DFT results

## ordered In0.625Ga0.375Te0.5Se0.5 [P3m1]
r2SCAN+D3(BJ) results
volume: 30.7 Å^3/atom

## RbCdInI4Br2 [C2], -1.5% equibiaxial strain in (001)
vdW-DF2 results
volume: 44.3 Å^3/atom

## Fe3Ir2Pt4Ni3 [P2/m]
PBEsol results
volume: 13.0 Å^3/atom

## LiY2Cu2 [P4/mbm]
r2SCAN results
volume: 21.3 Å^3/atom

## SiSSe [Pm]
HSE06+D3 results
volume: 23.8 Å^3/atom

## Cd8SeS3Te4 [Pm], at 4 GPa
r2SCAN results
volume: 28.4 Å^3/atom

## C18H22Al2O4Se2 [P-1], at p = 1 GPa
PET-OMat-S+D3(BJ) (machine-learned potential) results
volume: 9.9 Å^3/atom
experiment: C18H22Al2O4Se2 (P-1) at ambient pressure: volume = 11.39 Å³/atom (163 K, diffraction)

## La2ScFeO6 [P-6m2]
r2SCAN results
volume: 18.1 Å^3/atom

## ordered Ba0.5Sr0.5RuO3 [P63/mmc], at p = 6 GPa
r2SCAN results
volume: 12.6 Å^3/atom

## PbS [Cmcm]
LDA results
volume: 24.2 Å^3/atom
experiment: PbS (Fm-3m): volume = 25.86 Å³/atom (120 K, diffraction)

## Ti2AlC MAX phase, [1-100] axis strained uniaxially by -2%
HSE06 results
volume: 13.5 Å^3/atom

## MoAlO2 [R-3m]
PBEsol results
volume: 10.9 Å^3/atom

## Al7PSb6 [I-4m2], [100] axis strained uniaxially by +1%
PET-MAD-S 1.6+D3(BJ) (machine-learned potential) results
volume: 27.8 Å^3/atom

## MnTiVO4 [Cm], -0.8% equibiaxial strain in (010)
PBEsol results
volume: 10.1 Å^3/atom

## Nb2Rh2GaBi [I-42d]
HSE06 results
volume: 18.9 Å^3/atom

## ordered ZrTaSi0.25Ge0.75 [Pm]
r2SCAN results
volume: 18.3 Å^3/atom